formula & symmetry & case & experimental value & functional & remark & highest phonon wavenumber at q = 0 (without LO–TO splitting) [1/cm] \\
\hline
rock salt ZrC & Fm-3m & uniaxial strain ∥ [111]: +1% & unstrained ZrC (Fm-3m): zone-centre TO phonon = 13 THz (zone-centre optical mode, TO and LO not distinguished) & CHGNet 0.3.0 (machine-learned potential) & without LO-TO splitting & 253 \\
rhombohedral TlBiF$_{6}$ & R-3 & under biaxial strain of +2.4% in the (10-10) plane & - & PBEsol & without LO-TO splitting & 500 \\
MgCdZn2S4 & I-42m & -1.5% uniaxial strain along [110] & - & r2SCAN & without LO-TO splitting & 376 \\
NbMn4In & F-43m & - & - & PBEsol & without LO-TO splitting & 335 \\
TaZr2Mn & Immm & - & - & r2SCAN & without LO-TO splitting & 259 \\
orthorhombic BaTeBr & Immm & - & - & PET-OMAD-S+D3(BJ) (machine-learned potential) & without LO-TO splitting & 139 \\
trigonal WAlYO$_{6}$ & P312 & - & - & PET-MAD-S 1.6 (machine-learned potential) & without LO-TO splitting & 815 \\
tetragonal AgRh$_{2}$Sc & P4/mmm & - & - & BEEF-vdW & without LO-TO splitting & 213 \\
tetragonal B$_{4}$P$_{2}$AsSb & P-4m2 & - & - & PET-MAD-S 1.6 (machine-learned potential) & without LO-TO splitting & 766 \\
hexagonal AgRbS & P6$_{3}$/mmc & - & - & PBEsol & without LO-TO splitting & 208 \\
cubic MoV & Fd-3m & - & - & PET-OMAD-S (machine-learned potential) & without LO-TO splitting & 300 \\
LaEu3Fe4C4 & I4mm & - & - & MACE-MPA-0 (machine-learned potential) & doubtful: it relaxed to a cell whose proportions differ from the given one's by over 8%; without LO-TO splitting & 426 \\
gray tin (Sn) & - & - & Sn (alpha-Sn, diamond structure, Fd-3m): highest zone-centre phonon = 197 cm⁻¹ (film, Raman spectroscopy) & PBEsol & without LO-TO splitting & 182 \\
rhombohedral ZnPb$_{3}$S$_{2}$Te$_{2}$ & R3m & - & - & PET-OMat-S (machine-learned potential) & without LO-TO splitting & 258 \\
Ta5Zr & Cmmm & - & - & PET-OMat-S (machine-learned potential) & without LO-TO splitting & 175 \\
monoclinic AlIn$_{3}$N$_{3}$As & Cm & using the Ga$_{3}$AlN$_{3}$As cell parameters & - & r2SCAN & without LO-TO splitting & 887 \\
tetragonal ordered Mg$_{2.5}$Cd$_{0.5}$Pt$_{2}$Au & I4/mmm & - & - & MACE-MPA-0 (machine-learned potential) & without LO-TO splitting & 284 \\
monoclinic SbS$_{2}$ & C2/m & under biaxial strain of +0.5% in the (001) plane & - & r²SCAN+D3(BJ) & without LO-TO splitting & 482 \\
Hg4BeS4Se & R3m & - & - & r2SCAN & without LO-TO splitting & 599 \\
tetragonal HgNaSbTe$_{4}$ & I-4 & - & - & LDA & without LO-TO splitting & 180 \\
MgHfPtZn & F-43m & +1.5% biaxial strain in the (001) plane & - & PBEsol & without LO-TO splitting & 278 \\
trigonal Al$_{3}$Pt$_{2}$ & P-3m1 & - & - & EAM (force field) & without LO-TO splitting & 313 \\
rhombohedral SnAg$_{2}$Cl$_{6}$ & R-3 & - & - & PET-MAD-S 1.6 (machine-learned potential) & without LO-TO splitting & 292 \\
tetragonal PdNiLaAs$_{2}$ & I-4m2 & - & - & HISS & without LO-TO splitting & 238 \\
CdHg3STe3 & Amm2 & -0.8% biaxial strain in the (001) plane & - & GAM & without LO-TO splitting & 179 \\
rhombohedral ordered Mg$_{0.25}$Hg$_{0.75}$S$_{0.5}$Te$_{0.5}$ & R3m & - & - & PET-OMAD-S (machine-learned potential) & without LO-TO splitting & 273 \\
rhombohedral Ag$_{2}$GeTeO$_{6}$ & R3 & using the Ag$_{2}$SiTeO$_{6}$ cell parameters & - & r2SCAN & without LO-TO splitting & 715 \\
orthorhombic SnSrO$_{3}$ & Cmcm & uniaxial strain ∥ [100]: -1.6% & - & r2SCAN & without LO-TO splitting & 682 \\
tetragonal ZnPt$_{3}$V$_{2}$ & P4/mmm & +1.5% [001] uniaxial strain, lateral dimensions fixed & - & PBEsol & without LO-TO splitting & 302 \\
cubic Y$_{2}$BaO$_{4}$ & Fd-3m & - & - & HSE06 & without LO-TO splitting & 570 \\
tetragonal Rh$_{2}$SrAs$_{2}$ & I4/mmm & uniaxial strain ∥ [001]: +1.2% & - & CHGNet 0.3.0 (machine-learned potential) & without LO-TO splitting & 219 \\
tetragonal Al$_{3}$P$_{2}$As & I-4m2 & under an applied pressure of 1 GPa & - & PBEsol & without LO-TO splitting & 441 \\